Calculated properties

formula	space group	system	theory	remark	calculated energy band gap [eV]	lab value
PdF4	I41md	(100) face, t_film = 6.6 Å	HSE06@PBE	-	1.32	-
pyrite-type PdSe2	-	(001) face, t_film = 6.3 Å	rev-vdW-DF2	-	0.00	bulk PdSe2 (layered pentagonal, Pbca): band gap = 0.5 eV (optical transmission and reflection)
ilmenite-type NbLiO3	R-3	(0001) face, t_film = 18.5 Å	vdW-DF	-	3.98	bulk NbLiO3 (trigonal, R3c): band gap = 4.2 eV (single crystal)
SnSi2	Imm2	-	DFT-LDA	-	0.19	-
HfSiO4	Pmn21	(100) surface, 4.5 Å film	HSE06@PBE	-	4.68	bulk HfSiO4 (amorphous): band gap = 6.0 eV
tetragonal HgCu2I4	-	(101) face, t_film = 16.7 Å	HSE	-	1.92	HgCu2I4 (I-42m): band gap = 1.96 eV (film, optical measurement)
wurtzite SiGe	P63mc	(10-10) surface, 6.8 Å film, hydrogen-capped	GGA-PBEsol	-	1.10	Si0.5Ge0.5 (alloy, amorphous): optical gap = 1.43 eV (film, hydrogenated a-Si,Ge:H, about 50 at.% Ge, magnetron sputtered, Tauc plot)
InAgK2Cl6	Fm-3m	-	HSE06@PBE	-	2.21	-
GeSi2	C2/m	(100) face, 11.7-Å-thick slab passivated with hydrogen	PBE0@PBE	-	2.24	-
1T-NbS2	P-3m1	sheet, 2 layers	GGA-PBEsol	-	0.00	bulk NbS2 (P63/mmc): band gap = 0 eV (a metal, no gap)
HgCdS2	P3m1	-	HSE06@PBE	-	1.05	-
MnCo	P-6m2	(11-20) surface, 4.9 Å film	WC	doubtful	0.00	-
Ta2PdS3TeSe2	-	two-dimensional crystal	GGA-PBE	-	0.00	-
ZnMg2O3	P-3m1	(10-10) face, t_film = 7.8 Å	HSE	-	1.17	-
YAlO3	R-3c	-	PBE0@PBE	-	7.71	-
WZrN2O2	Pc	-	GGA-PBEsol	-	0.86	-
h-ScN	P63/mmc	-	HSE03	-	1.26	ScN (Fm-3m): band gap = 0.9 eV
MoW3S2O6	Cm	-	HSE03	-	1.25	-
Mg3ZnO4	Pm-3m	-	GW (G0W0@PBE)	-	4.46	-
KO3Br	-	slab model of the (11-20) surface, thickness t ≈ 12 Å	PBE0@PBE	-	6.30	-
M'-TaYO4	P2/c	(010) face, t_film = 5.5 Å	GGA-PBE	-	4.71	TaYO4 (P2/c): optical gap = 5.1 eV (at an unstated temperature, from absorption and luminescence, on a powder)
CuPt-ordered InAlP2	R3m	(11-20) surface, 16.2 Å film	HSE	-	1.91	Al0.5In0.5P (alloy, F-43m): smallest direct gap = 2.61 eV (film, 6e+17 carriers per cm³, p-type cladding layer in laser structure, photoreflectance)
PbSi2C3	Imm2	(100) surface, 8.2 Å film	GGA-PBE	-	0.00	-
tetragonal SiS2	I-42d	(110) surface, 13.3 Å film	PBE0@PBE	-	4.16	-
HfZrO4	P21/m	(010) surface, 7.2 Å film	LAK	-	4.15	-
Mo2W5	C2/m	(110) face, t_film = 8.6 Å	GGA-PBEsol	-	0.00	-
Sn6W2Mo	C222	-	DFT-LDA	doubtful: the gap is so narrow that the bands may be crossed or inverted	0.06	-
V2NbTa3AsP5	Cm	-	GGA-PBE	-	0.00	-
HfSnSe4	C2/m	sheet, 2 layers	HSE06@PBE	-	1.23	-
polar orthorhombic HfO2	Pca21	(100) face, t_film = 7.9 Å	PBE0@PBE	-	6.62	bulk HfO2 (phase not stated): band gap = 5.8 eV (approximate)
AlGaN2	-	slab model of the (100) surface, film thickness ca. 10 Å, Miller–Bravais indices {11-20} in the underlying hexagonal lattice	HSE06@PBE	-	3.59	-
NiAs2	-	slab model of the (111) surface, around 10 angstroms thick, outermost arsenic swapped out for bismuth	WC	-	0.00	-